Relaxed structures from a DFT study of GaSb (F-43m) with Cd on 3.12% of the Ga sites (5.5×10²⁰ cm⁻³); periodic array of neutral dopants, at the undoped r2SCAN+rVV10 lattice

They can include metastable forms, forms that only their symmetry keeps from distorting, and reference structures, such as a clean host or a free molecule. Many lattices were held, and may come from another functional.

A doped cell (1 Cd, 31 Ga and 32 Sb atoms), relaxed in r2SCAN on the undoped crystal's lattice:
64
Lattice="12.2093 0 0 0 12.2093 0 0 0 12.2093" pbc="T T T"
Cd 12.207 0 -0.001
Ga 3.061 3.064 0.02
Ga 6.1 6.108 0.001
Ga 9.144 9.147 0.02
Sb 7.638 1.526 1.519
Sb 4.59 4.591 1.527
Sb 10.681 4.569 1.519
Sb 1.522 7.64 1.523
Sb 7.616 7.619 1.527
Sb 4.568 10.687 1.523
Sb 1.574 1.578 1.577
Sb 10.63 10.632 1.577
Ga 6.107 3.049 3.047
Ga 3.048 6.109 3.047
Ga 9.161 6.102 3.046
Ga 6.099 9.162 3.047
Ga 3.061 0.021 3.063
Ga 0.016 3.065 3.061
Ga 12.188 9.146 3.063
Ga 9.142 12.19 3.06
Sb 4.59 1.528 4.589
Sb 10.681 1.525 4.567
Sb 1.527 4.59 4.587
Sb 7.632 4.578 4.574
Sb 4.574 7.635 4.576
Sb 10.68 7.619 4.59
Sb 1.523 10.685 4.569
Sb 7.618 10.681 4.589
Ga 12.207 0.001 6.1
Ga 3.046 3.048 6.107
Ga 9.159 3.05 6.101
Ga 0.004 6.107 6.1
Ga 6.103 6.106 6.102
Ga 3.047 9.162 6.103
Ga 9.161 9.162 6.107
Ga 6.103 12.208 6.101
Sb 1.518 1.525 7.638
Sb 7.615 1.526 7.614
Sb 4.575 4.578 7.629
Sb 10.682 4.596 7.613
Sb 1.527 7.618 7.619
Sb 7.629 7.635 7.631
Sb 4.59 10.684 7.617
Sb 10.685 10.688 7.638
Ga 9.144 0.022 9.144
Ga 12.184 3.067 9.144
Ga 0.019 9.147 9.145
Ga 3.061 12.192 9.143
Ga 6.101 3.049 9.157
Ga 3.048 6.101 9.161
Ga 9.159 6.109 9.156
Ga 6.105 9.162 9.161
Sb 10.63 1.578 10.63
Sb 1.576 10.634 10.63
Sb 4.567 1.527 10.683
Sb 1.521 4.57 10.685
Sb 7.612 4.597 10.679
Sb 4.587 7.62 10.682
Sb 10.682 7.641 10.683
Sb 7.638 10.687 10.685
Ga 6.101 0.001 12.207
Ga 9.14 3.066 12.181
Ga 12.206 6.107 12.207
Ga 3.06 9.149 12.189
